Task: estimate the PBEsol result for UPdAu₄ [F4̄3m].
Answer: D(E) averaged from about 0.2 eV below to about 0.2 eV above E_F 3.109 states/eV per atom

Task: estimate the HSE06 result for Re₃Fe [P6₃/mmc] (remark: doubtful).
Answer: average volume per atom 14.0 Å³/atom

Q: What does SCAN+rVV10 give for In₂ZrCl₆ [P3̄m1]?
A: The formation enthalpy is -1.68 eV atom⁻¹.

Task: estimate the r2SCAN result for Cd2ZnSe3 [P3m1] (on the lattice of Cd2ZnS3).
Answer: calculated energy gap 1.35 eV
In experiments on unstrained Cd2ZnSe3 (alloy, P63mc), the band gap is 1.99 eV (295 K, photoluminescence).

Q: What does r2SCAN give for Nb₄Ga₄BiSb₃ [I4mm] (on the lattice of Nb4Si4BiSb3)?
A: The average nearest-neighbor distance ⟨d_NN⟩ is 2.725 Å and the average distance from the Ga site to its 8 nearest neighbors is 2.687 Å.

Q: What does r²SCAN+rVV10 give for In4Te2SeS [R3m]?
A: The formation enthalpy is -0.54 eV atom⁻¹.

Task: estimate the HSE06 result for Ba₂IrAu [R3m].
Answer: D(E) averaged from about 0.2 eV below to about 0.2 eV above E_F 0.510 states/eV per atom and mean magnitude of the group velocity on the Fermi surface 3.094 10⁵ m/s

Task: estimate the HSE06 result for MgCd₆Se₅Te₂ [R3m].
Answer: calculated energy gap 0.97 eV

Task: estimate the r²SCAN+D3(BJ) result for C₃H₆N₈ [P1̄] (at 2 GPa) (remark: doubtful).
Answer: effective mass of electrons 4.23 m0

Task: estimate the r²SCAN+D3(BJ) result for C₂H₄O₂SSe [Pc].
Answer: minimum distance from O to its nearest neighbors 1.447 Å and largest O–ligand distance in the first coordination shell 1.447 Å

Q: What does LDA give for Na₃BrI₂ [Cm] (P1 order)?
A: The effective mass of electrons is 0.36 m0.

Task: estimate the PBEsol+DMFT result for Co6Fe3Al2In [Immm].
Answer: maximum long-time d-shell magnetic moment in the paramagnetic phase 2.564 Bohr magnetons and maximum equal-time d-shell moment 2.771 Bohr magnetons

Q: What does rVV10 give for Mo₂ZrVSe₈ [Pmm2]?
A: The D(E) averaged from about 0.4 eV below to about 0.4 eV above E_F is 0.583 states/eV per atom, the spin polarisation near the Fermi level is -7.07 % and the maximum site-projected spin moment is 0.582 Bohr magnetons.

Task: estimate the LDA result for Sr₄Pd₃Sn [Pmm2] (remark: doubtful: it includes the strain energy of another functional's geometry).
Answer: formation enthalpy -0.63 eV atom⁻¹

Task: estimate the r2SCAN result for Nb₄V₂Mo₃ [P3̄m1] (+2% biaxial strain in the (0001) plane, other dimensions held) (remark: doubtful).
Answer: energy difference ΔE with respect to the unstrained lattice 16.34 meV per atom

Task: estimate the HSE06 result for AuCu3-type UAl₃ (+0.75% uniaxial strain along [001]) (remark: not the ground state; doubtful).
Answer: lowest optical phonon frequency at Γ (imaginary shown as negative) 161.6 1/cm

Task: estimate the LDA result for Ca3Ag2Sn2As4 [P-3m1] (-0.5% biaxial strain in the (0001) plane).
Answer: D(E) averaged from about 0.4 eV below to about 0.4 eV above E_F 0.152 states/eV per atom

Task: estimate the PBEsol+D3 result for GeAsSe [Pnna] (+4.5% uniaxial strain along [100]).
Answer: calculated lowest direct band-gap energy E_dir 1.378 eV

Task: estimate the PBEsol result for In₃Al₃P₂As₄ [P3m1] (-0.75% biaxial strain in the (0001) plane).
Answer: effective mass of electrons 0.06 m0

Task: estimate the LDA result for Mn₂NiSi [I4/mmm].
Answer: local orbital moment on the most magnetic species 0.011 Bohr magnetons, Poisson's ratio (Hill) 0.325, longitudinal sound speed in the polycrystalline material 7.057 km s⁻¹, polycrystalline shear wave velocity 3.591 km s⁻¹ and Debye characteristic temperature from elastic data 546.4 K

Task: estimate the HSE06+D3(BJ) result for PBr₅ [P4/nmm].
Answer: calculated energy gap 0.76 eV

Q: What does LAK give for ZrTi₂PdSi₄ [Pm] (+2.4% biaxial strain in the (010) plane, other dimensions held)?
A: The D(E) averaged from about 0.2 eV below to about 0.2 eV above E_F is 0.417 states/eV per atom.

Task: estimate the r2SCAN result for BaOsFeO₆ [P3̄1m].
Answer: D(E) averaged from about 0.4 eV below to about 0.4 eV above E_F 0.433 states/eV per atom, spin polarisation near the Fermi level -31.11 % and maximum site-projected spin moment 2.390 Bohr magnetons

Q: What does PBEsol give for Cs₂SeO₃ [P321] (remark: doubtful)?
A: The effective mass of electrons is 2.15 m0.